DFT results

MACE-MPA-0 (machine-learned potential) run on Nb2O5 (Pbam) finished: V/N = 17.7 Å^3/atom; vs measured: Nb2O5 (C2/c): volume 11.91 Å³/atom (diffraction)
PBEsol run on half-Heusler HoNiBi finished: density of states within about 0.2 eV of the Fermi energy = 2.679 states/eV per atom, mean Fermi speed = 0.668 10⁵ m/s, spin polarization around the Fermi energy = -88.50 %, largest on-site spin moment = 3.659 μ_B
PBEsol run on Cu3BiS4 (Pmn21) finished: bulk modulus K = 79 GPa
vdW-DF-cx run on AuGa, (10-10)-cut slab, thickness ~10 Å, In replacing the outermost Ga atoms finished: density of states within about 0.2 eV of the Fermi energy = 0.409 states/eV per atom
r²SCAN+D3(BJ) run on monoclinic Sb4O2S2TeSe (No. 8) finished: CBM effective mass = 0.27 m_e
PBEsol run on orthorhombic La4PdSn3 (No. 25) finished: density of states within about 0.4 eV of the Fermi energy = 0.924 states/eV per atom
r²SCAN+D3(BJ) run on Sr5O4 (I4/m), Ca substituting for Sr (5-fold site), 1 in 20 finished: calculated largest energy gap near the Fermi level = 2.177 eV, calculated gap between the highest occupied and lowest unoccupied levels = 0.025 eV
optB88-vdW run on cubic Sr2P (No. 227) finished: density of states within about 0.4 eV of the Fermi energy = 0.420 states/eV per atom